Computed values

MgAu2F12 [C2/c]
functional: r2SCAN
mh* (6° from a*): 4.2 m₀
hole effective mass at 6° from the c axis: 8.3 m₀
hole effective mass along [010]: 22 m₀

Rb2NiO2 [I4/mmm]
functional: r2SCAN+U
in-plane (ab) hole effective mass: 3.1 m₀

Ag2SiF7 [C2/c]
functional: r2SCAN+rVV10
mh* at 20° from [101]: 2.8 m₀
mh* at 8° from [10−1]: 11 m₀
hole effective mass along [010]: 12 m₀

SmHoCl3 [C2/m]
functional: r2SCAN+rVV10
hole effective mass along [010]: 1.4 m₀
hole effective mass along [100]: 1.7 m₀

Rb3Mo2Br9 [P63/mmc]
functional: r2SCAN+U+rVV10
in-plane (ab) hole effective mass: 3.4 m₀

KCuThSe2S [Cmcm]
functional: r2SCAN+rVV10
hole effective mass along [100]: 1.2 m₀
c-axis hole effective mass: 3.4 m₀
hole effective mass along [010]: 6.1 m₀

C24H34Cl4N2O4Ti [P-1]
functional: r2SCAN+rVV10
effective mass of holes at 3° to the b-axis: 4.5 m₀
mh* (18° from a*): 27 m₀

TlNp(SO4)2 [C2/m]
functional: r2SCAN
hole effective mass at 2° from the a axis: 22 m₀
hole effective mass along [010]: 26 m₀
hole eff. mass (2° from ab-plane normal): 50 m₀

Cs2Zn3SiAs4 [C222]
functional: r2SCAN+rVV10
c-axis hole effective mass: 0.41 m₀
hole effective mass along [100]: 0.45 m₀
hole effective mass along [010]: 2.4 m₀

CsK2Sb2Br9 [P-3m1]
functional: r2SCAN+rVV10
in-plane (ab) hole effective mass: 1.9 m₀
c-axis hole effective mass: 0.34 m₀

MgCoSnF6 [P312]
functional: r2SCAN+U
in-plane (ab) hole effective mass: 2.0 m₀
c-axis hole effective mass: 1.8 m₀

IBrCl [P1]
functional: r2SCAN+rVV10
mh* at 6° from [01−1]: 0.31 m₀
mh* at 6° from [111]: 2.7 m₀
mh* (16° from a*): 18 m₀

C20H13ClO3 [P-1]
functional: r2SCAN+rVV10
mh* (14° from a*): 6.6 m₀
hole effective mass at 8° from the c axis: 23 m₀
hole effective mass mh* at 4° from the b* axis: 39 m₀

PtRhF6 [P-1]
functional: r2SCAN
hole effective mass mh* at 17° from the b* axis: 3.3 m₀
mh* at 15° from [10−1]: 8.5 m₀

RbCeAgSe3 [Cmcm]
functional: r2SCAN+rVV10
hole effective mass along [100]: 0.60 m₀
c-axis hole effective mass: 2.2 m₀
hole effective mass along [010]: 21 m₀

BaPb5S6 [C2/m]
functional: r2SCAN+rVV10
hole effective mass at 6° from the c axis: 0.32 m₀
mh* (6° from a*): 0.40 m₀
hole effective mass along [010]: 0.52 m₀

wurtzite ZnS [P63mc]
functional: r2SCAN
in-plane (ab) hole effective mass: 0.96 m₀
c-axis hole effective mass: 1.5 m₀
observed: hole mass 0.49 m_e (in the basal plane, top), hole mass 1.4 m_e (along c, top)

K2Cu2US4 [C2/m]
functional: r2SCAN
hole effective mass along [010]: 0.63 m₀

SrCa2WN4 [Pmn21]
functional: r2SCAN
hole effective mass along [100]: 2.1 m₀
c-axis hole effective mass: 2.4 m₀
hole effective mass along [010]: 7.0 m₀

TlSr2MnCl8 [P2/m]
functional: r2SCAN+U+rVV10
effective mass of holes in the [10−1] direction: 0.59 m₀
hole effective mass along [010]: 1.1 m₀

C20H18N4O12S2 [P-1]
functional: r2SCAN+rVV10
hole effective mass at 3° from the a axis: 4.5 m₀
hole effective mass mh* at 4° from the b* axis: 6.5 m₀

Na2Pd3O7 [P-1]
functional: r2SCAN
mh* at 7° from [110]: 8.6 m₀
mh* at 16° from [101]: 32 m₀

RbLiSr2Br6 [R3]
functional: r2SCAN+rVV10
in-plane (ab) hole effective mass: 7.3 m₀
c-axis hole effective mass: 7.8 m₀

BaThAs2 [R-3m]
functional: r2SCAN+rVV10
in-plane (ab) hole effective mass: 0.47 m₀
c-axis hole effective mass: 0.82 m₀

RbNp3O9 [Pm]
functional: r2SCAN
hole effective mass along [010]: 1.4 m₀
mh* at 7° from [101]: 23 m₀

Tl2Cu2NpS4 [C2/m]
functional: r2SCAN
hole effective mass along [010]: 0.51 m₀
hole effective mass along [100]: 2.1 m₀
out-of-plane hole effective mass (⊥ ab): 25 m₀

TlNi(CO3)2 [R-3]
functional: r2SCAN+U
in-plane (ab) hole effective mass: 5.5 m₀
c-axis hole effective mass: 9.1 m₀

LiAc2HS3 [Immm]
functional: r2SCAN
hole effective mass along [010]: 0.38 m₀
hole effective mass along [100]: 0.47 m₀

KCd2Zn2P3 [R-3m]
functional: r2SCAN
in-plane (ab) hole effective mass: 0.41 m₀
c-axis hole effective mass: 36 m₀

Ag2CuTaS4 [Pmn21]
functional: r2SCAN
hole effective mass along [010]: 1.1 m₀
c-axis hole effective mass: 1.4 m₀
hole effective mass along [100]: 2.5 m₀

CsSrMnBr5 [C2/c]
functional: r2SCAN+U+rVV10
mh* (4° from a*): 1.3 m₀
hole effective mass at 4° from the c axis: 3.5 m₀
hole effective mass along [010]: 3.8 m₀

NaCdF4 [P21/c]
functional: r2SCAN
hole effective mass at 7° from the c axis: 3.2 m₀
hole effective mass along [010]: 5.6 m₀
mh* (7° from a*): 13 m₀